Simulation summary

According to r2SCANh, CuBiOSe in P4/nmm, No. 129 has a shear modulus of a randomly oriented polycrystal of 35.7 GPa, a polycrystalline Young's modulus E of 94.6 GPa, an isotropic Poisson ratio ν of 0.324, a single-crystal elastic constant C11 of 162 GPa, a single-crystal elastic constant C12 of 68.0 GPa and a single-crystal elastic constant C13 of 62.7 GPa. When it is measured, the Young's modulus is 76.5 GPa (tetragonal, ZrSiCuAs type) and the Poisson's ratio is 0.25.
At the BEEF-vdW level, Tl2Cu2SnS4 in Ibam shows a V/N of 24.5 Å³/atom. In the lab, it shows a volume of 22.58 Å³/atom (175 K, diffraction).
At the r2SCAN meta-GGA level, monoclinic GeP in C2/m, No. 12 shows a unit cell dimension a of 16.246 angstrom, a c lattice constant of 9.582 angstrom and a lattice angle β of 106.30 °. In the lab, GeP (C2/m) shows a = 15.14, b = 3.638, c = 9.19 Å (on the paper's own axes).
At the PBE+D3 level, chalcopyrite GaCuS₂ in I4̄2d, No. 122 (remark: the highest of several in any direction) shows a longitudinal optical phonon frequency at the Γ point of 384 cm^-1.